compound; symmetry; case; functional; remark; result; experiment
TiSnS4; Imma; at 4 GPa; DFT-PBEsol; -; volume 19.5 Å³ per atom; -
orthorhombic Cs3Cl2Br; Immm, orthorhombic; -2.4% uniaxial strain along [100]; vdW-DF-cx; -; volume 43.4 Å³ per atom; -
orthorhombic ZrPtSi4; Amm2, orthorhombic; -; DFT-PBEsol; -; energy of formation -0.36 eV per atom; -
hexagonal close-packed Nb; -; -; revTPSS; -; volume 18.5 Å³ per atom; Nb (Im-3m): volume 18.07 Å³/atom (diffraction)
K2AgSbS4; Fddd; -; DFT-PBE; -; volume 30.3 Å³ per atom; K2AgSbS4 (Pnn2): volume 27.04 Å³/atom (diffraction)
hexagonal FeSb; P63/mmc, hexagonal; spins ferromagnetic; DFT-PBEsol; -; "density of states within about 0.4 eV of the Fermi level 0.918 states/eV per atom; spin polarisation near the Fermi level -39.59 %; largest spin moment on one atom 1.328 μB"; -
β-tridymite SiO2; -; +2% biaxial strain in the (0001) plane; DFT-PBEsol; -; strain normal to the (0001) plane -1.423 %; -
BaFe2Al9; P6/mmm; -1% biaxial strain in the (0001) plane; MS2; doubtful; density of states within about 0.4 eV of the Fermi level 0.512 states/eV per atom; -
orthorhombic SnGeS2; Pmn21, orthorhombic; -; HSEsol; -; computed smallest direct gap 1.566 eV; -
BiTeCl; P63mc; +1.5% biaxial strain in the (0001) plane; PBE+D3(BJ); -; volume 32.8 Å³ per atom; -
CdI2-type FeI2; -; +3% biaxial strain in the (0001) plane; rev-vdW-DF2; -; "density of states within about 0.4 eV of the Fermi level 1.022 states/eV per atom; largest spin moment on one atom 3.359 μB; energy relative to the unstrained cell 10.85 meV/atom; mean in-plane stress, positive in tension 1.802 GPa"; unstrained FeI2 (CdI2 type, P-3m1): ordered moment 3.7 μB (for Fe)
cubic MoRh3; Pm-3m, cubic; -; DFT-r2SCAN; -; bulk modulus 294 GPa; -
Ta3NbC4; C2/c; -; DFT-PBE; -; volume 11.2 Å³ per atom; -
Bi2CTe; Cm; -; DFT-PBE; -; "lattice constant a 7.306 Å; lattice constant b 3.951 Å; lattice constant c 7.517 Å; density 8.998 g/cm³; mean distance to the nearest neighbour 2.578 Å; β of the conventional cell 108.5 °"; -
tetragonal ZrOS; P-4m2, tetragonal; at 10 GPa; GW (G0W0 from PBE); -; computed smallest direct gap 2.756 eV; -
Pt2Pd4GeSi2; Amm2; +1.6% uniaxial strain along [001]; DFT-r2SCAN; -; density of states within about 0.2 eV of the Fermi level 0.197 states/eV per atom; -
Sr2ScTaO6; P4/mmm; -; PET-OMAD-S (machine-learned potential); -; "shear modulus (Hill average) 88.06 GPa; Young's modulus (Hill average) 222.6 GPa; elastic constant C11 345.1 GPa; elastic constant C12 73.94 GPa; elastic constant C13 71.17 GPa; elastic constant C33 296.2 GPa"; -
tetragonal LiNbO3; P4mm, tetragonal; +2.25% shear strain between [001] and [110]; DFT-PBEsol; -; lowest optical phonon at the zone centre (negative if imaginary) 165.4 cm⁻¹; -
AlSb; Pa-3; -; DFT (LDA); -; energy of formation -0.06 eV per atom; AlSb (zincblende, F-43m): formation enthalpy -50.4 kJ/mol (298.15 K)
SiC; P3m1; -; DFT-PBEsol; -; density of states within about 0.2 eV of the Fermi level 0.309 states/eV per atom; -
rhombohedral Ga5PAs4; R3m, rhombohedral; -0.5% biaxial strain in the (0001) plane; DFT-PBE; -; "energy relative to the unstrained cell 0.655 meV/atom; mean in-plane stress, positive in tension -0.771 GPa"; -
tetragonal EuVO2S; P4/mmm, tetragonal; -; MACE-MPA-0 (machine-learned potential); -; volume 15.6 Å³ per atom; -
orthorhombic CdAs2; Pna21, orthorhombic; -; HSE06@PBE; -; computed band gap 1.32 eV; CdAs2 (tetragonal, I4122): band gap 1.0 eV
orthorhombic TiVO4; Cmmm, orthorhombic; -; DFT-PBE; -; volume 10.4 Å³ per atom; -
monoclinic Mn2Cu3; C2/m, monoclinic; +3% biaxial strain in the (001) plane; MACE-MPA-0 (machine-learned potential); -; "energy relative to the unstrained cell 7.009 meV/atom; mean in-plane stress, positive in tension 2.428 GPa"; -
monoclinic Y2InN3; C2/m, monoclinic; -; DFT-PBEsol; -; energy of formation -1.20 eV per atom; -
orthorhombic TaIr2WO8; Cmm2, orthorhombic; -; DFT-PBEsol; -; density of states within about 0.4 eV of the Fermi level 0.301 states/eV per atom; -
V2SnPbH2; Pmm2; -; DFT-r2SCAN; -; net moment 0.58 μB per atom; -
orthorhombic BaCaRu2O6; Amm2, orthorhombic; -; AM05; doubtful: it includes the strain energy of another functional's geometry; energy of formation -1.79 eV per atom; -
Ca2ScNbO6; P4/mmm; at 4.5 GPa; GW (G0W0 from PBE); -; computed smallest direct gap 2.880 eV; -
CoFe; P-6m2; +2% uniaxial strain along [0001]; LAK; doubtful; "density of states within about 0.2 eV of the Fermi level 1.786 states/eV per atom; mean Fermi velocity 2.519 10⁵ m/s"; -
monoclinic Pd3Ir; C2/c, monoclinic; -; PET-OMat-S (machine-learned potential); -; bulk modulus 195 GPa; -